{"formula": "orthorhombic Sn2AsBr", "sg": "Pmn21, no. 31", "xc": "rev-vdW-DF2", "shear modulus (Hill average) [GPa]": 14.71, "Young's modulus (Hill average) [GPa]": 36.21, "Poisson's ratio (Hill average)": 0.231}
{"formula": "trigonal CaAgGaSb2", "sg": "P3m1, no. 156", "case": "(11-20)-oriented surface, film thickness 9.1 Å", "xc": "DFT-PBEsol", "electron affinity [eV]": 3.87}
{"formula": "MoSi3C4", "sg": "P3m1", "case": "(11-20) surface, 6.2 Å film", "xc": "rev-vdW-DF2", "electron affinity [eV]": 4.95}
{"formula": "orthorhombic ordered W0.25Mo0.75S2", "sg": "Pmm2, no. 25", "case": "neutral Mo_i, supercell size: 24 atoms, reference: pure elements", "xc": "rev-vdW-DF2", "formation energy [eV]": 2.43}
{"formula": "orthorhombic MgCuAl2", "sg": "Cmcm, no. 63", "case": "neutral V_Cu, supercell size: 32 atoms, reference: pure elements", "xc": "DFT-r2SCAN", "formation energy [eV]": 1.36}
{"formula": "CoFe", "sg": "Amm2", "case": "(010) surface, 8.0 Å film", "xc": "DFT-PBE", "mean distance to the nearest neighbour [Å]": 2.409, "distance between the film's outermost nuclei [Å]": 6.130, "shortest distance between two atoms [Å]": 2.367}
{"formula": "copper", "case": "(111)-oriented surface, film thickness 10.3 Å", "xc": "DFT-PBE", "surface energy [J/m²]": 1.30, "expt.": "Cu (Fm-3m): mean surface energy 1.67 J/m²"}
{"formula": "tetragonal Hf2N2O", "sg": "I4/mmm, no. 139", "case": "(101)-oriented surface, film thickness 11.2 Å", "xc": "PW91", "ionization energy [eV]": 5.04}
{"formula": "monoclinic ordered W0.5Mo0.5O3", "sg": "Pm, no. 6", "case": "nanosheet, layer number N = 1", "xc": "vdW-DF-C09", "remark": "doubtful", "ionization energy [eV]": 7.97}
{"formula": "cubic diiridium phosphide", "sg": "Fm-3m, no. 225", "xc": "DFT-PBE", "volume [Å³ per atom]": 14.5, "expt.": "volume 14.19 Å³/atom (diffraction)"}
{"formula": "monoclinic CrMoO6", "sg": "Pm, no. 6", "xc": "PBE+D3(BJ)", "mean electronic relative permittivity": 4.096, "long-wavelength refractive index (mean over directions)": 2.024}
{"formula": "tetragonal MgCu2ZrC2", "sg": "P4/mmm, no. 123", "case": "N_C, dopant: N, 12.5%", "xc": "DFT-PBE", "density of states within about 0.4 eV of the Fermi level [states/eV per atom]": 0.458}